ordered ScZrFeSi₀.₅Ge₁.₅ (Cm, No. 8) was studied in HSE06, where its volume equals 16.4 Å³ per atom.

Within HSE06, neutral antisite iodine on the scandium sublattice (6-fold site) in I₁₂NiSc₇ (R3̄, No. 148) (supercell of 40 atoms) is found to have a calculated widest gap near the Fermi level of 0.810 eV, a calculated gap between filled and empty levels of 0.810 eV, a net spin moment of the cell of 2 μB and a largest spin moment on one atom of 0.154 μB.

Within r2SCAN+SOC, neutral antisite copper on the hafnium sublattice (14-fold site) in CuHf₄Zn₃ (P4/mmm, No. 123) (32-atom supercell, referenced to the pure elements) (remark: doubtful: it includes the strain energy of another functional's geometry) is found to have a defect formation energy of 0.66 eV.

The (101) surface of Be₂P₂Sr (I4/mmm, No. 139) (film thickness 10.5 Å) was studied in r²SCAN, where its surface energy equals 0.77 J/m².

A slab model of the (101) surface of Rh₂SnY₃ (thickness t ≈ 10 Å (ordered-cell indices), Ir substitution at the outermost Rh sites) was studied in HSEsol, where its density of states within about 0.2 eV of the Fermi level equals 0.440 states/eV per atom.

AgC6F5 (Cmcm) was studied in HSE06+D3 (remark: doubtful: two programs disagree under rVV10), where its lattice constant a equals 10.00 Å. When it is measured, a = 9.87, b = 11.4, c = 5.612 Å (173 K, diffraction, on the paper's own axes).

brookite (O₂Ti) was studied in Buckingham (force field), where its volume equals 10.6 Å³ per atom. When it is measured, the volume is 10.72 Å³/atom (diffraction).

The (100) surface of Cu₃O₅Sr₂ (Cmmm, No. 65) (film thickness 5.8 Å) was studied in HISS, where its calculated band gap equals 0.00 eV.

Within DD-RSH-CAM, Bi substituting for Si (site 1 of 2) in kyanite (Al2SiO5) (P-1) (1 in 4) (remark: doubtful) is found to have a calculated widest gap near the Fermi level of 3.447 eV. As measured, undoped Al2SiO5 (kyanite, P-1) has a band gap of 9.4 eV (300 K, normal-incidence specular reflectance).

Within HSE06, the (110) surface of O₄PbZr (I4₁md, No. 109) (film thickness 7.4 Å) is found to have a mean distance to the nearest neighbour of 2.029 Å, a distance between the film's outermost nuclei of 6.980 Å and a shortest distance between two atoms of 1.973 Å.

The (010) surface of Ge2STe (P21/m) (10.0 Å film) was studied in PBEsol, where its surface energy equals 0.32 J/m².

The neutral arsenic vacancy (site 3 of 3) in ordered In₁.₅Ga₁.₅NAs₂ (Cm, No. 8) (36-atom supercell, referenced to the pure elements) was studied in MS-B86bl (remark: doubtful: it includes the strain energy of another functional's geometry), where its defect formation energy equals 2.59 eV.

Within r2SCAN+SOC, Ta6SnPb (F4132) (remark: doubtful: it includes the strain energy of another functional's geometry) is found to have an energy of formation of 0.05 eV per atom.

Within r²SCAN, ordered In₀.₇₅Ga₀.₂₅As (P4̄m2, No. 115) is found to have a lattice constant a of 4.237 Å and a lattice constant c of 24.05 Å.

Within rigid-ion Morse (force field), α-quartz O₂Si (P3₂21, No. 154) is found to have a volume of 12.7 Å³ per atom. Measurements on O2Si (P3221) find a volume of 12.57 Å³/atom (diffraction).

CoAuSn4 (P4/mmm) was studied in HSE06, where its volume equals 22.0 Å³ per atom.

Within r²SCAN, CoRh₄ (I4/m, No. 87) is found to have a density of states within about 0.4 eV of the Fermi level of 1.209 states/eV per atom, a spin polarisation near the Fermi level of -4.92 % and a largest spin moment on one atom of 2.243 μB.

Within HSE06+D3(BJ), PdSnSe3 (P21/m) (remark: doubtful: it includes the strain energy of another functional's geometry) is found to have an energy of formation of -0.35 eV per atom.

The (100) surface of ordered Hf₀.₅Zr₀.₅SnS₄ (I4̄m2, No. 119) (film thickness 4.2 Å) was studied in HSE06, where its mean distance to the nearest neighbour equals 2.365 Å, its distance between the film's outermost nuclei equals 3.632 Å and its shortest distance between two atoms equals 2.357 Å.

Aluminum-site gallium (site 5 of 5) in Al₅CoNi₃Pt (P4mm, No. 99) (1/20 substitution) was studied in r²SCAN, where its lattice constant a equals 2.855 Å, its lattice constant c equals 14.95 Å, its mean distance from the doped site to its 8 nearest neighbours equals 2.485 Å and its change in volume per atom equals 0.065 %.

Te substituting for S (site 5 of 9) in Nb2S9 (P-1) (5.56% Te) was studied in optB88-vdW, where its calculated widest gap near the Fermi level equals 0.894 eV and its calculated gap between filled and empty levels equals 0.894 eV.

Within r²SCAN, the (001) surface of Cu₂Ge₃Sr₃ (Cmcm, No. 63) (film thickness 7.9 Å) is found to have a density of states within about 0.2 eV of the Fermi level of 0.912 states/eV per atom.

Within r²SCAN, Ag₂S₃Si (P2₁/c, No. 14) is found to have a lattice constant a of 6.641 Å, a lattice constant b of 6.656 Å, a lattice constant c of 13.23 Å and a β of the conventional cell of 118.1 °.

Neutral antisite zinc on the aluminum sublattice in Al₂LaPd₄Zn (R3̄m, No. 166) (supercell of 32 atoms) was studied in r²SCAN, where its density of states within about 0.4 eV of the Fermi level equals 0.436 states/eV per atom.

The (100) surface of ZrGa2Al (I-4m2) (7.7 Å film) was studied in MS-B86bl (remark: doubtful: it includes the strain energy of another functional's geometry), where its surface energy equals 1.65 J/m².

Ga5AlN6 (Pmm2) was studied in B3LYP, where its calculated widest gap near the Fermi level equals 3.771 eV and its calculated gap between filled and empty levels equals 3.771 eV.

RuTaV₂ (F4̄3m, No. 216) was studied in PET-OMat-S (machine-learned potential), where its lowest optical phonon at the zone centre (negative if imaginary) equals 195.4 cm⁻¹.

The (110) surface of AgBiSr (F4̄3m, No. 216) (film thickness 12.5 Å) was studied in r²SCAN, where its mean distance to the nearest neighbour equals 3.006 Å, its distance between the film's outermost nuclei equals 11.48 Å and its shortest distance between two atoms equals 2.757 Å.

The (010) surface of ordered Ge₀.₇₅Si₀.₂₅ (Pmc2₁, No. 26) (H-terminated 20.6 Å slab) was studied in HSE12, where its calculated band gap equals 1.31 eV.

Within r²SCAN, Te substituting for Cu in infinite-layer SrCuO2 (P4/mmm) (1 in 8) (remark: doubtful: the average over energy may be far from the value at the Fermi level itself, and can even change the other way) is found to have a density of states within about 0.4 eV of the Fermi level of 0.145 states/eV per atom.

ordered Zr₀.₈Ti₀.₂N (R3̄m, No. 166) was studied in r²SCAN, where its energy of formation equals -1.96 eV per atom.

Al₁₀Au₂Mn (C2/m, No. 12) (pair in the far arrangement) was studied in TPSS, where its density of states within about 0.4 eV of the Fermi level equals 0.449 states/eV per atom, its spin polarisation near the Fermi level equals -21.14 %, its net spin moment of the cell equals 1.606 μB and its largest spin moment on one atom equals 1.647 μB.